zincblende GaSb (space group F-43m, No. 216) was studied in PBEsol+D3(BJ), where its Hill shear modulus equals 32.69 GPa, its E_VRH equals 82.31 GPa, its c11 equals 86.87 GPa, its c12 equals 41.84 GPa and its c44 equals 41.98 GPa. Experimentally, it has a shear modulus of 34.2 GPa (isotropic average of measured elastic constants), a Young's modulus of 88 GPa (zincblende, isotropic polycrystal average), a C11 of 88.4 GPa (at 298 K, from ultrasonic wave velocities), a C12 of 40.4 GPa (cubic, 298 K) and a C44 of 43.2 GPa (cubic).
Within rigid-ion Morse (force field), ordered BaZr0.5Ti0.5O3 (space group Fm-3m, No. 225) (remark: doubtful) is found to have a ΔE relative to P4mm of -7.04 meV/atom.
low quartz (SiO2) was studied in BKS (force field), where its ΔE relative to C2/c equals -47.29 meV/atom.
Ag5CuSn2 (space group Pmm2) (-3% biaxial strain in the (100) plane) was studied in PBEsol, where its average volume per atom equals 17 Å^3/atom.
Within SevenNet-l3i5 (machine-learned potential), GeCSi6 (space group Pm, No. 6) ((001) plane strained biaxially by -1.5%) is found to have a strain energy Es of 3.243 meV/atom and an average in-plane stress (tensile positive) of -1.910 GPa.
Cs2PtH3F3 (space group Fmm2, No. 42) was studied in PBEsol, where its lowest optical phonon frequency at Γ (imaginary shown as negative) equals 50.96 cm^-1, its orientationally averaged electronic relative permittivity εr,∞ equals 2.630 and its directionally averaged long-wavelength refractive index equals 1.622.
Within LDA, Si2GeO6 (space group C222) (remark: doubtful) is found to have a direction-averaged hole mass mh (harmonic mean) of 2.911 m_0.
Within PBE+D3(BJ), NaMgAs (space group P4/nmm, No. 129) (ε_biax = +2.4% in the (001) plane, all other strains zero) is found to have a lowest optical phonon frequency at Γ (imaginary shown as negative) of 86.50 cm^-1.